## Ba3Tb2O5Cl2 (space group I4/mmm)
r2SCAN meta-GGA results
energy of formation: -3.32 eV per atom

## magnesium iron oxide MgFe2O4 (space group R3m)
r2SCAN meta-GGA results
energy of formation: -2.03 eV per atom
measured: MgFe2O4 (magnesioferrite, Fd-3m): formation enthalpy -1441.5 kJ/mol, or -2.1343 eV/atom (298.15 K)

## Rb4N5(N3)I2 (space group Pmm2)
r2SCAN+rVV10 results
density: 3.38 g/cm³
cohesive energy: 3.72 eV/atom

## Sn2P2S6 (space group P-1)
HSE06 hybrid DFT results
calculated least direct gap: 2.81 eV

## LiRh8 intermetallic (space group I4/mmm)
r2SCAN meta-GGA results
energy of formation: 0.01 eV per atom

## Br2O3 (space group P1), compare: elements
DFT-LDA results
volume in LDA: 18.87 Å³ per atom
formation energy in LDA: 0.059 eV per atom

## yttrium fluoride YF3 (space group P6_3/mmc)
HSE06 hybrid DFT results
calculated least direct gap: 9.87 eV
density: 5.22 g/cm³
energy above competing phases: 78 meV/atom
measured: YF3 (Pnma): density 5.069 g/cm³

## Ag2HgS2 (space group C2/m)
r2SCAN+D4 results
lowest optical vibration at Γ: 32 cm⁻¹
highest vibration at Γ, without the longitudinal shift: 341 cm⁻¹

## sodium tantalum tungsten hydride Na4Ta5W4H12 (space group I4/mmm)
r2SCAN meta-GGA results
energy of formation: -0.17 eV per atom

## BaPd2Sb2 (space group I4/mmm)
r2SCAN meta-GGA results
energy of formation: -0.86 eV per atom

## RbSrBi intermetallic (space group Pnma)
r2SCAN meta-GGA results
density: 4.78 g/cm³
cohesive energy: 2.49 eV/atom

## thallium indium sulfide TlInS2 (space group R-3m)
r2SCAN meta-GGA results
density: 6.56 g/cm³
energy above competing phases: -32 meV/atom
cohesive energy: 3.30 eV/atom

## copper iron oxide CuFe5O8 (space group F-43m)
r2SCAN meta-GGA results
density: 5.29 g/cm³
energy above competing phases: 61 meV/atom
cohesive energy: 5.07 eV/atom
states at Fermi level: 0.11 per eV per atom

## Sr3Ag2Zn4Ge6 (space group I4/mmm)
r2SCAN meta-GGA results
volume: 20.7 Å³ per atom

## scandium nickel silicide Sc4NiSi5 (space group Pmmn)
DFT (PBE) results
density: 3.72 g/cm³
energy above competing phases: 10 meV/atom
cohesive energy: 5.20 eV/atom
states at Fermi level: 0.46 per eV per atom

## NaCuBe2As2 (space group R-3m)
HSE06+D3 results
energy of formation: -0.22 eV per atom

## strontium chromium osmium oxide Sr2CrOsO6 (space group P2_1/m)
r2SCAN+U results
weak magnetisation μ0M: 0.9 mT

## rhodium hydride RhH3 (space group R-3c), spin-paired calculation
r2SCAN meta-GGA results
density: 6.42 g/cm³

## cerium cobalt silicide CeCo9Si4 (space group I4/mcm)
r2SCAN meta-GGA results
density: 7.60 g/cm³
energy above competing phases: -6 meV/atom
cohesive energy: 5.05 eV/atom
states at Fermi level: 0.42 per eV per atom

## barium scandium oxide BaSc2O4 (space group Cmcm)
DFT (PBE) results
volume: 13.7 Å³ per atom
measured: BaSc2O4 (C2/c): volume 14.05 Å³/atom (diffraction)

## MnAsO2(OH) (space group Cc)
BEEF-vdW results
volume: 13.2 Å³ per atom

## SiB4S4 (space group I-4)
HSE06 hybrid DFT results
calculated band gap: 2.56 eV

## rubidium strontium antimonide RbSrSb (space group P4/nmm), spin-paired calculation
r2SCAN meta-GGA results
density: 3.54 g/cm³
cohesive energy: 2.66 eV/atom

## K2Sr(OH)2Se·6H2O (space group P4mm)
r2SCAN+rVV10 results
energy of formation: -1.29 eV per atom